HSE06 predicts that BaZnO2 (Cmcm) has a heat of formation of -2.09 eV/atom. HSE06 predicts that BiMgSbO₆ (P312, trigonal) has a heat of formation of -1.40 eV/atom. Experiment gives YbAl3 (Pm-3m) a formation enthalpy of -130 kJ/mol (give or take 0.021, by direct calorimetry). r²SCAN gives YbAl3 (P63/mmc) a heat of formation of -0.36 eV/atom. r²SCAN gives the (0001) surface of CaBi₆S₉ (P3̄1m, trigonal) a ΔE_ads of undissociated CO₂ at the r²SCAN level of -0.24 eV. r²SCAN gives Zr2TiSi2 (P4/mbm) a maximum local moment m_max of 0.78 μB, a magnetisation μ_0M of 0.00 T, a Fermi-level spin polarization magnitude of 0.00 % and a min(E_non-FM) − E_FM of -31 meV per magnetic atom. the study of doping limits (r2SCAN+rVV10, against HSE06's band edges) gives WP8O12 (R-3m) a p-type pinning energy relative to the VBM of -0.03 eV and an n-type doping limit (E_CBM − E_F) of 0.63 eV. r²SCAN gives BaTb₂Rh₃Ir₃ (P3̄m1, trigonal) a mass per unit volume of 13.34 g cm⁻³, an energy relative to competing phases of 44 meV atom⁻¹ and a total DOS at the Fermi energy of 0.87 per eV per atom. r²SCAN predicts that Heusler LiNi₂Ge has a mass per unit volume of 7.38 g cm⁻³, an energy relative to competing phases of 6 meV atom⁻¹, a cohesive energy of 4.01 eV/atom and a total DOS at the Fermi energy of 0.59 per eV per atom.